Calculations on La2ScInO6 (Fm-3m) with SevenNet-l3i5 (machine-learned potential) yield a volume per atom of 14.0 Å^3/atom.

With DFT (PBE), we obtain for TiV3O8 (Cmmm) a volume per atom of 10.1 Å^3/atom.

Calculations on HfVO4 (Cmmm) (+1.5% uniaxial strain along [001]) with DFT (PBEsol) yield a volume per atom of 11.1 Å^3/atom.

Measurements on unstrained Ge (Fd-3m) find a volume of 22.64 Å³/atom (298 K, diffraction). With GFN1-xTB (tight binding), we obtain for 4H-germanium (P63/mmc) (+4.5% (0001) biaxial strain) a volume per atom of 25.9 Å^3/atom.

Calculations on CdSn4S5 (I4/mmm) (-0.75% (001) biaxial strain) with vdW-DF-C09 yield a volume per atom of 23.4 Å^3/atom.

With rev-vdW-DF2, we obtain for Ta4WN4Cl4 (P3m1) (at 6 GPa) a volume per atom of 15.3 Å^3/atom.

Calculations on Ho4Ni13B4 (Cmmm) with DFT (PBE) yield a volume per atom of 13.3 Å^3/atom.

With PET-MAD-S 1.6 (machine-learned potential), we obtain for SnSi5 (C2/m) (-3% biaxial strain in the (100) plane) a volume per atom of 21.4 Å^3/atom.

With r2SCAN meta-GGA, we obtain for SrPbTi2O6 (I4mm) a volume per atom of 12.3 Å^3/atom.

As measured, InN (P63mc) has a volume of 15.39 Å³/atom (diffraction). With DFT-LDA, we obtain for rock-salt indium nitride a volume per atom of 12.5 Å^3/atom.

Calculations on Sn2BiTaO6 (Pmm2) with rev-vdW-DF2 yield a volume per atom of 16.6 Å^3/atom.

In the lab, unstrained Li2PtF6 (P42/mnm) shows a volume of 10.93 Å³/atom (150 K, diffraction). With DFT (PBEsol), we obtain for Li2PtF6 (lithium hexafluoroplatinate(IV)) (P42/mnm) (+2% (001) biaxial strain) a volume per atom of 11.3 Å^3/atom.

With SevenNet-0+D3(BJ) (machine-learned potential), we obtain for LaSi2TaO8 (I-4m2) (P = 7.5 GPa) a volume per atom of 11.4 Å^3/atom.

Calculations on TaSi3C4 (P3m1) with DFT (PBE) yield a volume per atom of 11.5 Å^3/atom.

With DFT-LDA, we obtain for NiRuAl2 (P4/mmm) a volume per atom of 12.2 Å^3/atom.

When unstrained CdS (F-43m) is measured, the volume is 24.81 Å³/atom (diffraction). With SevenNet-l3i5 (machine-learned potential), we obtain for zinc-blende CdS (F-43m) (+3% biaxial strain in the (111) plane) a volume per atom of 27.0 Å^3/atom.